Formula; Space group; Case; measured; Method; Remark; Formation energy [eV/atom]
In₂NaBr₃; No. 12; C2 order with 50% unlike pairs; -; r2SCAN meta-GGA; -; -1.2
Cd₂Pb₄Se₅Te; No. 164; -; -; rVV10; -; -0.5
Al₅Rh₄Ta; No. 123; -; -; HSE06 hybrid DFT; doubtful: it includes the strain energy of another functional's geometry; -1.1
In₄SrBaO₈; No. 162; -; -; r2SCAN meta-GGA; -; -2.0
TaSn2; P6422; -; -; r²SCAN+D3(BJ)-ATM; -; 0.1
Cs2FeSe2; Ibam; -; -; HSE06 hybrid DFT; -; -1.1
fluorite-type nickel disilicide; -; -; formation enthalpy -87.7 kJ/mol (thermochemical value of Oelsen and Samson-Himmelstjerna); GGA-PBEsol; -; -0.4
Zn₄BeSe₅; No. 82; -; -; PET-OMAD-S (machine-learned potential); -; -0.7
In₅NAs₄; No. 139; -; -; LAK; doubtful: it includes the strain energy of another functional's geometry; 0.1
MgAu₂; No. 194; -; -; r2SCAN meta-GGA; -; -0.5
La3AuGa5; P-62m; -; -; r2SCAN meta-GGA; -; -0.7
Mo₄TaCo; No. 65; -; -; PET-OMat-S (machine-learned potential); -; 0.1
Al₇Au₂Y₃; No. 166; -; -; vdW-DF2; -; -0.6
Ag₂SrTe₂; No. 139; -; -; r²SCAN-L; -; -0.8
BiPbSbB₂O₇; No. 146; -; -; MACE-MPA-0 (machine-learned potential); -; -1.8
ordered HgSe₀.₇₅S₀.₂₅; No. 8; -; -; DFT-LDA; doubtful: it includes the strain energy of another functional's geometry; -0.1